Calculated properties

[GGA-PBE] monoclinic Ru2Co2CuAl3 (space group P2/m), +1.5% biaxial strain in the (001) plane: volume = 12.7 Å³/atom
[GGA-PBEsol] tetragonal scandium tantalate (space group P-4m2) (remark: doubtful): mean electron mass = 0.65 m_e
[PET-OMat-S+D3(BJ) (machine-learned potential)] PbBi6S10 (space group R-3m): shear modulus (Hill average) = 20.12 GPa, Young's modulus (Hill average) = 51.32 GPa, elastic constant C11 = 83.31 GPa, elastic constant C12 = 26.66 GPa, elastic constant C13 = 23.61 GPa, elastic constant C33 = 44.71 GPa
[revPBE] Na2CdPb (space group F-43m): volume = 27.5 Å³/atom; vs measured: volume = 25.22 Å³/atom (diffraction)
[PET-OMat-S+D3(BJ) (machine-learned potential)] monoclinic Cs2BiVO4 (space group C2): shear modulus (Hill average) = 12.38 GPa, Young's modulus (Hill average) = 31.52 GPa, Poisson's ratio (Hill average) = 0.273, longitudinal speed of sound in a polycrystal = 2.786 km/s, transverse speed of sound in a polycrystal = 1.556 km/s, elastic Debye temperature = 178.9 K
[r²SCAN] monoclinic Y2AlN3 (space group C2/m): mean distance from the Y site to its 6 nearest neighbours = 2.381 Å
[LDA] FeSi-type RuSi (space group P213), at 4.5 GPa: calculated band gap = 0.21 eV; vs measured: RuSi (P213) at ambient pressure: band gap = 0.26 eV (electrical transport)
[GGA-PBEsol] HfPtSi (space group F-43m): lowest optical phonon at the zone centre (negative if imaginary) = 184.6 cm⁻¹
[GGA-PBE] NaCl-type tin selenide, +2% biaxial strain in the (001) plane: volume = 28.7 Å³/atom; vs measured: unstrained SnSe (Fm-3m): volume = 27.27 Å³/atom (diffraction)
[GGA-PBE] trigonal Al3P2As (space group P3m1), -0.75% uniaxial strain along [0001]: energy relative to the unstrained cell = 0.546 meV/atom, uniaxial stress, positive in tension = -1.035 GPa
[r²SCAN] W3MoSi8 (space group P2/m), +1.5% biaxial strain in the (010) plane: longest distance from Mo to its first shell of neighbours = 2.659 Å, strain normal to the (010) plane = -0.501 %
[LDA] trigonal Ga2CO (space group P3m1): volume = 12.0 Å³/atom
[GGA-PBE] rhombohedral ordered In1.5Ga0.5S3 (space group R3): elastic constant C33 = 110.1 GPa, elastic constant C44 = 16.12 GPa, Poisson's ratio (Hill average) = 0.360, longitudinal speed of sound in a polycrystal = 4.717 km/s, transverse speed of sound in a polycrystal = 2.204 km/s, elastic Debye temperature = 264.4 K
[r²SCAN] marcasite-type osmium diphosphide (space group Pnnm), -1% uniaxial strain along [100] (remark: doubtful): static permittivity = 27.4
[GGA-PBE] SnF2 (space group P41212), +1% biaxial strain in the (110) plane: lattice constant a = 5.311 Å, lattice constant c = 8.670 Å, density = 4.257 g/cm³, mean distance to the nearest neighbour = 2.116 Å, shortest distance from Sn to its first shell of neighbours = 2.116 Å, longest distance from Sn to its first shell of neighbours = 2.370 Å; vs measured: unstrained SnF2 (monoclinic, C2/c): density = 4.8749 g/cm³ (single crystal, 293 K, buoyancy)
[GGA-PBE] cubic TaSi3Ge4 (space group P-43m) (remark: without LO-TO splitting): top optical phonon = 348 cm-1
[PET-OMat-S+D3(BJ) (machine-learned potential)] cubic rubidium bromide (space group Pm-3m), +2% biaxial strain in the (001) plane, other dimensions held: energy relative to the unstrained cell = 3.545 meV/atom, mean in-plane stress, positive in tension = 0.782 GPa
[GGA-PBEsol] rutile-type zirconia (space group P42/mnm) (remark: doubtful: it includes the strain energy of another functional's geometry): energy relative to the P21/c structure = 75.31 meV/atom
[GGA-PBE] orthorhombic Ti4AgCu3 (space group Amm2): density of states within about 0.2 eV of the Fermi level = 0.633 states/eV per atom
[GGA-PBE] monoclinic GeSi2N4 (space group P21/m), +1.6% uniaxial strain along [001]: longest distance from Si to its first shell of neighbours = 1.766 Å, mean transverse strain = -0.445 %
[GGA-PBE] monoclinic Cr3Se4: lattice constant a = 13.33 Å, lattice constant b = 3.673 Å, lattice constant c = 6.432 Å, density = 5.597 g/cm³, mean distance to the nearest neighbour = 2.548 Å, β of the conventional cell = 117.2 °; vs measured: b = 3.607 Å (diffraction, on the paper's own axes), density = 5.818 g/cm³ (monoclinic, NiAs-related, X-ray density, X-ray diffraction)
[GGA-PBE] cubic Al3Fe (space group Pm-3m) (remark: doubtful): elastic constant C44 = 86.99 GPa, Poisson's ratio (Hill average) = 0.279, longitudinal speed of sound in a polycrystal = 7.291 km/s, transverse speed of sound in a polycrystal = 4.035 km/s, elastic Debye temperature = 558.8 K
[GGA-PBE] spinel CuCr2Se4: net moment = 0.74 μB/atom; vs measured: saturation moment per atom = 0.68 μB (5 K, magnetometry)
[MACE-MPA-0 (machine-learned potential)] hexagonal WNbCo6 (space group P-6m2): elastic constant C44 = 88.38 GPa